Computed values

According to HSEsol, Ti_Zr (8-fold site) in GeO₈Zr₃ (space group I-42m) (substituted fraction x = 1/12) has a calculated widest DOS gap near the Fermi level EF of 4.211 eV and a calculated energy gap between occupied and unoccupied states of 4.211 eV. According to DFT (LDA), Ag₅La (space group F-43m) has a density of states N(E) averaged over approximately EF ± 0.4 eV of 0.505 states/eV per atom. According to DFT-r2SCAN, P_Se in ordered InTe₀.₅Se₀.₅ (space group R-3m) (14.3% P-doped) has an a-axis lattice constant of 4.264 angstrom, a c of 20.77 angstrom, an average distance from the impurity site to the 6 nearest atoms of 2.811 angstrom and a ΔV_atom/V_atom of -1.595 %. According to DFT (LDA), Bi₂IrSc₄(101) surface (space group I4/mcm) (12.3 Å thin film) has a density of states N(E) averaged over approximately EF ± 0.2 eV of 0.704 states/eV per atom. According to DD-r2SCANH, In substituting for Mg in wolframite-type MgMoO4 (space group P2/c) (1 in 4) has a calculated widest DOS gap near the Fermi level EF of 2.585 eV, a calculated energy gap between occupied and unoccupied states of 1.534 eV, a net spin magnetic moment per cell of 0.999 μB and a largest local magnetic moment (spin contribution) of 0.757 μB. Experimentally, MgMoO4 (C2/m) has an optical gap of 4.97 eV (the energy at which the edge's Urbach tails converge, from 100 to 500 K, by optical absorption, on a single crystal). According to PBEsol+DMFT, a nanosheet of AlNi₅Se₂ (space group I4/mmm) (1L nanosheet) has a calculated VBM–CBM gap of 0.00 eV. At the MS-PBEl level, KCuHfS3 (space group Cmcm) (remark: doubtful: it includes the strain energy of another functional's geometry) shows a formation energy of -1.26 eV per atom. At the DFT-r2SCAN level, Al5P3AsSb (space group R3m) shows a formation energy of -0.57 eV per atom. According to DFT-PBEsol, Al₄CrHf (space group Pmma) has a density of states N(E) averaged over approximately EF ± 0.4 eV of 0.568 states/eV per atom, a spin polarization around the Fermi energy of -8.36 %, a Hill shear modulus of 57.83 GPa, a VRH Young's modulus of 147.8 GPa, a largest local magnetic moment (spin contribution) of 0.980 μB and a Poisson's ratio from the Hill-averaged bulk and shear moduli of 0.278. At the DFT-HSE06 level, AgAsCuO₄ (space group I-4) (remark: doubtful: it relaxed to a cell whose proportions differ from the given one's by over 8%) shows a largest local magnetic moment (spin contribution) of 0.789 μB. According to DFT-HSE06, a neutral C interstitial in Y8CP3Se3 (space group R-3m) (30-atom cell, from the pure elements) (remark: doubtful: it includes the strain energy of another functional's geometry) has an E_form of -0.38 eV. At the r2SCAN+D3(BJ) level, Rh_Zn in zinc blende ZnSe (space group F-43m) (substituted fraction x = 1/16) shows a net spin magnetic moment per cell of 3 μB and a largest local magnetic moment (spin contribution) of 1.720 μB. At the DFT-PBEsol level, the (010) surface of Ge2STe (space group P21/m) (6.0 Å film) shows an ionization potential (IP) of 4.76 eV. At the DFT (LDA) level, a (110) thin film of Al₂Co₃Mg (slab thickness of about 8 Å) shows a total magnetic moment per atom of 0.23 μB per atom. At the DFT-HSE06 level, Au₄Pt₅(100) surface (space group I4/mmm) (8.5 Å thin film) shows a WF of 5.23 eV. At the DFT-PBEsol level, N_P⁰ in Al₂In₂N₃P (space group Pm) (32-atom host supercell) shows a density of states N(E) averaged over approximately EF ± 0.4 eV of 0.058 states/eV per atom. According to DFT-PBEsol, Ga₂Pt₂ScSr(11-20) surface (space group P-3m1) (8.8 Å thin film) has a surface energy of 1.33 J/m². At the DFT-r2SCAN level, Zn_Au in Au₂Cu₃Pt₂ (space group P-1) (substituted fraction x = 1/8) shows an a-axis lattice constant of 2.783 angstrom, a lattice constant b of 6.021 angstrom, a c of 6.663 angstrom, an average distance from the impurity site to the 12 nearest atoms of 2.708 angstrom and a ΔV_atom/V_atom of -1.060 %. According to DFT-HSE06, Y substituting for Ca in RbCaH3 (space group Pm-3m) (1 in 8) (remark: doubtful: it includes the strain energy of another functional's geometry) has a ΔE_sub of 0.93 eV. At the r2SCAN+D3(BJ) level, Cl_Se (3-fold site) in orthorhombic antimony selenide (space group Pnma) (substituted fraction x = 1/24) shows a ΔE_sub of -0.21 eV. According to DFT-r2SCAN, As₂AuBaPt (space group Cmme) has a density of states N(E) averaged over approximately EF ± 0.4 eV of 0.291 states/eV per atom. According to OFR2, NiAs-type AlAs (space group P63/mmc) has a density of states N(E) averaged over approximately EF ± 0.4 eV of 0.218 states/eV per atom. According to DFT-r2SCAN, Va_B⁰ (9-fold site) in BRuTa (space group Pmma) (36-atom host supercell) has a maximum displacement of a host atom from its unrelaxed position of 0.082 angstrom. According to DFT (LDA), Ti3Pd3SiGe2 (space group P-62m) has a density of states N(E) averaged over approximately EF ± 0.4 eV of 0.671 states/eV per atom. At the DFT-PBEsol level, Bi_Zr⁰ in BiPd₆Zr (space group P4/mmm) (32-atom host supercell) shows a density of states N(E) averaged over approximately EF ± 0.4 eV of 0.446 states/eV per atom. At the DFT-r2SCAN level, a neutral Pd vacancy (site 5 of 5) in VPd14Ga (space group P4/mmm) (32-atom cell) shows an average outward relaxation of the first-neighbor shell around the defect of -0.074 angstrom and a maximum displacement of a host atom from its unrelaxed position of 0.406 angstrom. At the HISS level, InRuScZr(110) surface (space group P4mm) (6.8 Å thin film) (remark: doubtful: it includes the strain energy of another functional's geometry) shows a surface energy of 1.77 J/m². At the DFT-HSE06 level, Ag_Ir (6-fold site) in Ge₆Ir₇Mn₄ (space group Im-3m) (substituted fraction x = 1/14) (remark: not the ground state; doubtful: it includes the strain energy of another functional's geometry) shows a ΔE_sub of 2.66 eV. According to BEEF-vdW, Va_Sb⁰ in ordered InP₀.₂₅As₀.₂₅Sb₀.₅ (space group I-42m) (32-atom host supercell) (remark: doubtful) has a net spin magnetic moment per cell of 0.207 μB and a largest local magnetic moment (spin contribution) of 0.011 μB. At the DFT-r2SCAN level, P substituting for Se (2-fold site) in Ag2TeSe4 (space group Pbam) (1 in 16) (remark: doubtful: the cells may differ in a second way, such as a distortion that only some of them made, so their differences needn't come from the stated change) shows an a-axis lattice constant of 6.111 angstrom, a lattice constant b of 14.64 angstrom, a c of 3.925 angstrom and a ΔV_atom/V_atom of 0.010 %. According to DFT-HSE06, Va_Pd⁰ in F₄PbPd (space group I4/mcm) (24-atom host supercell) has a calculated widest DOS gap near the Fermi level EF of 2.168 eV and a calculated energy gap between occupied and unoccupied states of 2.168 eV. According to DFT-r2SCAN, Va_Na⁰ in sodium hexafluorotitanate (space group P-31m) (27-atom simulation cell, with respect to the elemental phases) has an E_form of 7.14 eV.